DFT results

crystal	space group	case	theory	remark	result	experimental value
cubic Fe1 O6 Sr2 Zr1	Fm-3m	-1.6% strain applied along the [110] axis	MACE-MPA-0 (machine-learned potential)	-	E(ε) − E(0) 1.642 meV atom⁻¹; uniaxial stress (+ tensile, − compressive) -2.534 GPa	-
orthorhombic Al1 As1 Bi1 In1	Pmm2	-	PBEsol	-	formation energy -0.07 eV atom⁻¹	-
cubic zinc sulphide	F-43m	fixed ZnSe cell	r²SCAN	-	calculated minimum vertical band gap 2.056 eV	unstrained ZnS (zincblende, F-43m): band gap 3.85 eV (19 K, measured value quoted from literature)
monoclinic Ba1 Hg1 O1 Se1	Pm	-	SevenNet-l3i5 (machine-learned potential)	-	volume 25.4 Å³/atom	-
hexagonal Au1 Cu2 Sn1	P-6m2	-	PBEsol	-	formation energy 0.07 eV atom⁻¹	-
trigonal S8 Se2 Sn4 Zr1	P3m1	-	PBE+D3(BJ)	-	volume 23.0 Å³/atom	-
monoclinic Ir1 Pt1 Si2	P21/m	(100) in-plane biaxial strain of +1.5%, no out-of-plane cell relaxation	RPBE	-	calculated Eg 0.00 eV	-
Al1 Se2 Ta1 Te2	-	2D sheet	optB88-vdW	doubtful	E_vac − EF 4.99 eV	-